Simulation summary

[PW91] Sc2InAl3N6 (Amm2), +2% (001) biaxial strain: calculated band gap = 0.82 eV
[DFT-PBE] AlCu (R-3m), uniaxial strain ε = +1% along [0001]: volume = 13.9 Å³/atom [measured: unstrained AlCu (C2/m): volume 14.03 Å³/atom (diffraction)]
[PET-OMat-S (machine-learned potential)] LiAlCl4 (lithium aluminium chloride) (P-42c): volume = 28.6 Å³/atom [measured: LiAlCl4 (P21/c): volume 24.63 Å³/atom (diffraction)]
[DFT-PBEsol] AuCu3-type YSn3 (Pm-3m) (remark: doubtful): density of states within about 0.4 eV of the Fermi level = 0.472 states/eV per atom
[MS2] cubic strontium tin oxide (Pm-3m), at p = 2.5 GPa: electron effective mass = 0.21 m_e
[PET-OMat-S (machine-learned potential)] La2TiVO6 (Fm-3m): lowest optical phonon at the zone centre (negative if imaginary) = -219.4 cm⁻¹
[PET-OMAD-S (machine-learned potential)] HfSSe, 2D form: formation energy = -1.45 eV/atom
[SevenNet-l3i5 (machine-learned potential)] PrLuAgZn (P4mm) (remark: without LO-TO splitting): highest zone-center phonon = 122 cm-1
[PBE0] Al4N3P (P-43m) (remark: doubtful): calculated smallest direct gap = 1.389 eV
[MACE-MPA-0+D3(BJ) (machine-learned potential)] WMoTe4 (P-6m2): elastic constant C44 = 14.70 GPa, Poisson's ratio (Hill average) = 0.252
[DFT-PBEsol] InGaPAs (P-4m2), -2.4% (110) biaxial strain: energy relative to the unstrained cell = 9.415 meV/atom, mean in-plane stress, positive in tension = -2.634 GPa
[Stillinger-Weber (force field)] Zn4Te3S (Cm), uniaxial strain ε = +2% along [010]: energy relative to the unstrained cell = 2.447 meV/atom, uniaxial stress, positive in tension = 1.439 GPa
[DFT-PBEsol] Pb3ZrHfSnO9 (Pm), -0.5% uniaxial strain along [100]: calculated smallest direct gap = 2.824 eV
[rev-vdW-DF2] LiBiNF (P3m1): formation energy = -1.08 eV/atom
[DFT (LDA)] Ga3AlSb4 (Amm2), uniaxial strain ε = +1% along [010]: volume = 28.2 Å³/atom
[r2SCAN+SOC] Ta2WMoC4 (Amm2), -1.5% (010) biaxial strain: density of states within about 0.2 eV of the Fermi level = 0.599 states/eV per atom
[DFT-r2SCAN] WGe2O6 (C222) (remark: doubtful: it includes the strain energy of another functional's geometry): formation energy = -1.52 eV/atom
[WC] MgIn2S4 (Fd-3m): formation energy = -0.91 eV/atom
[GFN1-xTB (tight binding)] Al3PAs2 (Imm2): lowest optical phonon at the zone centre (negative if imaginary) = 68.01 cm⁻¹
[PET-OMAD-S (machine-learned potential)] B2 TiRh: volume = 14.4 Å³/atom [measured: TiRh (P4/mmm): volume 14.60 Å³/atom (diffraction)]
[RPBE] HfRuNiSi2 (I-4m2): density of states within about 0.2 eV of the Fermi level = 0.452 states/eV per atom
[PET-MAD-S 1.6 (machine-learned potential)] LiSn2As2 (R-3m): formation energy = -0.27 eV/atom
[PET-OMat-S (machine-learned potential)] MgZnSi2N4 (Pc), uniaxial strain ε = +1.2% along [010]: energy relative to the unstrained cell = 1.331 meV/atom, uniaxial stress, positive in tension = 3.350 GPa
[non-SCC DFTB (tight binding)] α-quartz SiO2 (P3121), +1% biaxial strain in the (11-20) plane: volume = 12.5 Å³/atom [measured: unstrained SiO2 (P3221): volume 12.56 Å³/atom (diffraction)]
[DFT-PBE] HfTiSe4 (P-4m2): formation energy = -0.88 eV/atom
[HSE03] Gd2EuO3 (Imm2), uniaxial strain ε = +4.5% along [100]: magnetic moment = 0.00 μB/atom
[SevenNet-0 (machine-learned potential)] InGa2AlO6 (R3), +1.5% uniaxial strain along [0001]: volume = 10.5 Å³/atom
[DFT-PBEsol] TaSe2 (tantalum(IV) selenide), 2D form, uniaxial strain of -0.75% parallel to the shortest primitive vector: density of states within about 0.2 eV of the Fermi level = 0.790 states/eV per atom, energy relative to the unstrained cell = 0.579 meV/atom, uniaxial stress, positive in tension = -0.713 N/m
[DFT-PBEsol] GaAs (gallium monoarsenide) (P6_3mc), at the lattice parameters of InAs: mean distance to the nearest neighbour = 2.634 Å, mean distance from the Ga site to its 4 nearest neighbours = 2.638 Å
[DFT-PBEsol] Hg4PbSiP4 (Amm2), at p = 2 GPa: volume = 20.9 Å³/atom
[vdW-DF-cx] Ti3InN (Pm-3m), ε = +2.25% along [110], all other strain components zero: lowest optical phonon at the zone centre (negative if imaginary) = 145.4 cm⁻¹
[DFT-PBE] Nd2CuO4 (I4/mmm): density = 7.569 g/cm³, mean distance to the nearest neighbour = 2.080 Å, lattice constant a = 3.768 Å, lattice constant c = 12.86 Å, mean distance from the Cu site to its 4 nearest neighbours = 1.884 Å [measured: density 7.3 g/cm³ (tetragonal), a = 3.942, c = 12.12 Å (tetragonal)]